{"formula": "Zr2SnPtSe8", "case": "2D sheet", "xc": "DFT-LDA", "computed Eg [eV]": 0.27}
{"formula": "Cu2PbO2", "sg": "C2/c", "experiment": "band gap = 1.7 eV (powder, optical measurement)", "xc": "HSE03", "computed lowest direct bandgap [eV]": 1.538}
{"formula": "CoPtCu", "sg": "P3m1", "case": "-1.6% biaxial strain parallel to (0001)", "xc": "LAK", "magnetization M [μ_B/atom]": 0.74}
{"formula": "ordered Mg2Ge0.5Si0.5O4", "sg": "P3m1", "case": "at the lattice parameters of Mg4SnSiO8", "xc": "r2SCAN meta-GGA", "average nearest-neighbour interatomic distance [angstrom]": 1.825, "average distance from the Ge site to its 4 nearest neighbors [angstrom]": 1.782}
{"formula": "TiSe2", "sg": "P42/nmc", "experiment": "TiSe2 (1T, normal state (1x1x1), P-3m1): band gap = 0.08 eV (300 K, ARPES)", "xc": "revTPSS", "computed Eg [eV]": 0.00}
{"formula": "PbHgSe2", "sg": "P-4m2", "xc": "DFT-LDA", "V/N [Å³ per atom]": 32.4}
{"formula": "MgPbO2", "case": "2D sheet, biaxially strained in plane by +2%", "xc": "HSE06@PBE", "remark": "doubtful", "ionization energy [eV]": 5.16}
{"formula": "VTa3Si4", "sg": "Pmm2", "xc": "DFT (PBE)", "mass density [g/cm^3]": 9.513, "average nearest-neighbour interatomic distance [angstrom]": 2.601, "lattice parameter a [angstrom]": 3.177, "unit-cell edge length b [angstrom]": 7.957, "unit-cell parameter c [angstrom]": 4.875, "average distance from the V site to its 10 nearest neighbors [angstrom]": 2.707}
{"formula": "divanadium hydride (V2H)", "sg": "C222", "xc": "DFT (PBE)", "ΔEf [eV/atom]": -0.15}
{"formula": "B2 NiMn", "sg": "Pm-3m", "xc": "PET-OMat-S (machine-learned potential)", "isotropic shear modulus μ (Hill approximation) [GPa]": 49.28, "aggregate Young's modulus Y (VRH) [GPa]": 134.2, "stiffness matrix element C11 [GPa]": 184.1, "stiffness matrix element C12 [GPa]": 151.1, "stiffness matrix element C44 [GPa]": 98.37, "ν_VRH": 0.362}
{"formula": "TiSi3O8", "sg": "P3m1", "xc": "GLLB-SC", "remark": "doubtful", "conduction-band effective mass [m_0]": 5.94}
{"formula": "NbW3S4Se4", "sg": "Pm", "xc": "r2SCAN+D3(BJ)", "shortest Nb nearest-neighbour distance [angstrom]": 2.432, "maximum first-shell Nb–neighbour separation r_max [angstrom]": 2.586}
{"formula": "InGa4P3Sb2", "sg": "Cm", "xc": "DFT (PBEsol)", "conduction-band effective mass [m_0]": 0.04}
{"formula": "lithium aluminum telluride (LiAlTe2)", "sg": "I-42d", "xc": "PBE0@PBE", "computed lowest direct bandgap [eV]": 3.676}
{"formula": "titanium dioxide (TiO2)", "sg": "P6222", "case": "+2% biaxial strain parallel to (10-10)", "xc": "DFT (PBE)", "remark": "doubtful", "lowest Γ-point phonon frequency excluding acoustic modes (imaginary reported as negative) [cm⁻¹]": 50.93}
{"formula": "TiSiO4", "sg": "Cmmm", "case": "on the lattice of SnSiO4", "xc": "DFT (PBEsol)", "remark": "doubtful", "one-third of the trace of the high-frequency dielectric tensor": 6.013, "mean long-wavelength refractive index": 2.452}
{"formula": "ThAsSe", "sg": "P4/nmm", "xc": "SevenNet-l3i5 (machine-learned potential)", "ΔEf [eV/atom]": -1.43}
{"formula": "Te", "sg": "Pm-3m", "case": "-3% uniaxial strain along [110]", "xc": "r2SCAN meta-GGA", "remark": "doubtful", "strain energy [meV atom⁻¹]": 1.860}
{"formula": "molybdenum ditelluride (MoTe2)", "case": "2D sheet", "xc": "HSE06 hybrid DFT", "electron affinity (EA) [eV]": 3.65}
{"formula": "LaFe4Sb12", "sg": "Im-3", "xc": "MACE-MPA-0 (machine-learned potential)", "ΔEf [eV/atom]": -0.23}
{"formula": "Tl2FBr", "sg": "P4/mmm", "xc": "r2SCAN+rVV10", "conduction-band effective mass [m_0]": 0.41}
{"formula": "InCuGa2O4", "sg": "P-6m2", "xc": "SevenNet-l3i5+D3(BJ) (machine-learned potential)", "isotropic shear modulus μ (Hill approximation) [GPa]": 51.33, "aggregate Young's modulus Y (VRH) [GPa]": 135.0, "stiffness matrix element C11 [GPa]": 202.7, "stiffness matrix element C12 [GPa]": 67.92, "stiffness matrix element C13 [GPa]": 44.42, "stiffness matrix element C33 [GPa]": 412.6}
{"formula": "rhombohedral LaAlO3", "sg": "R-3c", "case": "-2% biaxial strain in the (0001) plane", "experiment": "unstrained LaAlO3 (perovskite, R-3c): band gap = 5.6 eV", "xc": "DFT (PBEsol)", "computed lowest direct bandgap [eV]": 3.751}
{"formula": "ordered BaZr0.5Ti0.5O3", "sg": "Fm-3m", "xc": "MACE-MPA-0 (machine-learned potential)", "V/N [Å³ per atom]": 14.2}